Q: What does LDA give for WZrS2Te2 (space group Pm) (on the lattice of WMoS2Te2)?
A: The density of states N(E) averaged over approximately E_F ± 0.4 eV is 0.338 states/eV per atom.

Q: What does PBE give for Pt₃Fe (space group P4/mmm) (biaxially strained by +2.25% in the (001) plane, cell otherwise fixed)?
A: The density of states N(E) averaged over approximately E_F ± 0.4 eV is 0.987 states/eV per atom and the maximum spin magnetic moment on a single atom is 3.310 μB.
Experiment gives unstrained Pt3Fe (Pm-3m) an ordered moment of 3.3 μB (for Fe, neutron diffraction).